DFT results

| formula | space group | system | theory | remark | result | experiment |
|---|---|---|---|---|---|---|
| Cd3HgSe4 | R3m | - | PET-OMat-S (machine-learned potential) | without LO-TO splitting | highest optical phonon frequency at Γ 181 1/cm | - |
| cubic Mg$_{2}$NiIr | Fm-3m | - | DFT (r2SCAN) | - | ΔH$_{f}$ -0.28 eV/atom | - |
| monoclinic Cd$_{3}$ZnTe$_{4}$ | Cm | - | DFT (r2SCAN) | - | ΔH$_{f}$ -0.55 eV/atom | - |
| Bi2GeSb2Te7 | P-3m1 | - | DFT (r2SCAN) | - | harmonic mean of the directional hole effective masses 0.123 m_e | - |
| GaAlPSb | P-4m2 | at 4.5 GPa | DFT (PBEsol) | - | atomic volume 22.9 Å^3/atom | - |
| WNi3 | I4/mmm | - | EAM (force field) | - | atomic volume 11.8 Å^3/atom | - |
| tetragonal Li$_{2}$PbGeSe$_{4}$ | I-42m | - | DFT (PBEsol) | - | mean electronic dielectric constant ε$_{∞}$ 9.997; mean long-wavelength refractive index 3.162 | - |
| wolframite-type GaTaO$_{4}$ | P2/c | - | DFT (PBEsol) | - | ΔH$_{f}$ -2.50 eV/atom | - |
| orthorhombic ZnCd$_{3}$Se$_{2}$Te$_{2}$ | Amm2 | - | DFT (r2SCAN) | - | calculated density 5.595 g/cm^3; average nearest-neighbor distance 2.628 Å; unit cell dimension a 4.420 Å; lattice constant b 8.803 Å; length of lattice vector c 12.45 Å; average distance from the Zn site to its 4 nearest neighbors 2.596 Å | - |
| HfS3 | P21/m | -3% uniaxial strain along [010] | r2SCAN+D3(BJ) | - | unit cell dimension a 5.113 Å; lattice constant b 3.477 Å; length of lattice vector c 9.029 Å; calculated density 5.730 g/cm^3; average nearest-neighbor distance 2.313 Å; shortest Hf–neighbor distance in the first coordination shell 2.555 Å | HfS3 (monoclinic ZrSe3-type, P21/m): a = 5.114, b = 3.608, c = 8.974 Å (powder XRD, on the paper's own axes); unstrained HfS3 (P21/m): density = 5.7 g/cm³ |
| beta-TeO$_{3}$ | - | biaxially strained by +2.4% in the (0001) plane, cell otherwise fixed | DFT (r2SCAN) | - | average nearest-neighbor distance 1.923 Å; shortest Te–neighbor distance in the first coordination shell 1.923 Å; largest Te–ligand distance in the first coordination shell 1.923 Å | - |
| monoclinic BaSr$_{3}$Pt$_{2}$I$_{2}$ | Pm | - | WC | doubtful: it includes the strain energy of another functional's geometry | ΔH$_{f}$ -1.16 eV/atom | - |
| α-V$_{2}$O$_{5}$ | Pmmn | (001) biaxial strain, ε = -0.5% | DFT (r2SCAN) | - | largest O–ligand distance in the first coordination shell 2.024 Å; strain component in the direction normal to (001) 1.091 % | - |
| hexagonal LiSrBi | P6$_{3}$/mmc | - | SOGGA11 | - | C13 15.65 GPa; C33 38.88 GPa; C44 24.93 GPa; optical transition energy (median) 2.883 eV; Poisson's ratio from the Hill-averaged bulk and shear moduli 0.175; polycrystalline longitudinal elastic wave velocity v$_{l}$ 3.335 km s⁻¹ | - |
| trigonal Mg$_{3}$CdO$_{4}$ | P3m1 | - | DFT (PBEsol) | - | atomic volume 12.9 Å^3/atom | - |
| cubic Ag$_{3}$SbO$_{4}$ | P-43n | uniaxial [110] strain of +2% | DFT (PBEsol) | - | computed bandgap energy 0.00 eV | - |
| orthorhombic HfTiNiSi$_{3}$ | Amm2 | - | MACE-MPA-0 (machine-learned potential) | - | bulk modulus B 130 GPa | - |
| CsRb2TlCl6 | R3 | - | DFT (LDA) | - | ΔH$_{f}$ -1.65 eV/atom | - |
| rhombohedral In$_{4}$PAsSb$_{2}$ | R3m | under 0.5 GPa | DFT (r2SCAN) | without LO-TO splitting | highest optical phonon frequency at Γ 302 1/cm | - |
| hexagonal Si$_{5}$C | P-6m2 | uniaxial [1-100] strain of -2% | MVS | - | DOS within ~0.4 eV of E$_{F}$ 0.095 states/eV per atom | - |
| tetragonal SnHg$_{2}$ZnS$_{4}$ | I-42m | - | PBEsol0+SOC | without LO-TO splitting | highest optical phonon frequency at Γ 309 1/cm | - |
| AlCl2I | C2/m | - | r2SCAN+D3(BJ) | - | softest optical mode frequency at q = 0 (negative if unstable) 35.30 1/cm | - |
| tetragonal Li$_{4}$HfS$_{4}$ | I-42m | - | optB88-vdW | - | atomic volume 21.7 Å^3/atom | - |
| InGeS3 | C2/m | -3% biaxial strain in the (001) plane, other dimensions held | r2SCAN+D3(BJ) | without LO-TO splitting | highest optical phonon frequency at Γ 443 1/cm | - |
| orthorhombic Mn$_{3}$HgS$_{3}$Te | Pmm2 | - | DFT (r2SCAN) | not the ground state | ΔH$_{f}$ -0.76 eV/atom | - |
| antifluorite Li2Te | Fm-3m | -1% biaxial strain in the (001) plane | rev-vdW-DF2 | - | energy relative to the unstrained structure 0.814 meV/atom; ⟨σ$_{∥}$⟩ (tension positive) -0.580 GPa | - |
| spinel MgIn2O4 | Fd-3m | - | DFT (r2SCAN) | - | softest optical mode frequency at q = 0 (negative if unstable) 86.52 1/cm; directionally averaged lattice thermal conductivity κ$_{L}$ at 300 K 25.12 W m-1 K-1; mean phonon thermal conductivity κ$_{ph}$ at 300 K, excluding phonon-isotope scattering 25.22 W m-1 K-1 | - |
| GeSn4SeTe4 | I4mm | - | DFT (r2SCAN) | - | computed minimum direct energy gap 0.482 eV | - |
| rhombohedral Ba$_{3}$Sc$_{4}$O$_{9}$ | R-3 | (11-20) biaxial strain, ε = +4.5% | DFT (r2SCAN) | - | mean electronic dielectric constant ε$_{∞}$ 4.283; mean long-wavelength refractive index 2.070 | - |
| rhombohedral Cu$_{2}$TeBr$_{6}$ | R-3 | - | rVV10 | - | ΔH$_{f}$ -0.57 eV/atom | - |
| rhombohedral Cu$_{3}$TaSe$_{3}$Te | R3m | - | AM05 | - | atomic volume 23.1 Å^3/atom | - |
| tetragonal Pd$_{2}$CuSn | I4/mmm | - | DFT (PBEsol) | - | Debye temperature derived from elastic moduli 278.2 K | - |